Computed values

V3Se4 (C2/m) was studied in MS-PBEl, where its density of states within about 0.4 eV of the Fermi level equals 0.658 states/eV per atom, its spin polarisation near the Fermi level equals 15.25 % and its largest spin moment on one atom equals 1.931 μB. Cu<sub>5</sub>NiSe<sub>8</sub> (F-43m) was studied in PET-OMat-S (machine-learned potential), where its volume equals 19.2 Å³ per atom. Experiment gives undoped AgAlO2 (Pna21) a band gap of 2.95 eV (powder). Within HSE06, Ni substituting for Al in AgAlO2 (Pna21) (1 in 8) is found to have a theoretical widest gap near the Fermi level of 2.292 eV, a theoretical gap between filled and empty levels of 2.292 eV, a net spin moment of the cell of 3 μB and a largest spin moment on one atom of 2.056 μB. Within PBEsol, AlAs<sub>2</sub>In<sub>5</sub>Sb<sub>4</sub> (Pmm2) is found to have a density of states within about 0.4 eV of the Fermi level of 0.428 states/eV per atom. The neutral Bi vacancy (V<sub>Bi</sub>) in AuBiPdPt (F-43m) (32 atoms per supercell) was studied in r2SCAN (remark: doubtful), where its density of states within about 0.4 eV of the Fermi level equals 0.434 states/eV per atom. The (100) surface of GeO<sub>8</sub>Sc<sub>4</sub> (C2/m) (film thickness 5.0 Å) was studied in PBEsol, where its surface energy equals 1.07 J/m². Within r2SCAN, Ni<sub>5</sub>V (Cmmm) is found to have a formation energy of -0.13 eV per atom. Within r²SCAN+rVV10, neutral antisite Sc on the Y sublattice (Sc<sub>Y</sub>) in OSc<sub>2</sub>Y<sub>2</sub> (P4/mmm) (30 atoms per supercell, pure elements as reference) is found to have a formation energy of 0.31 eV.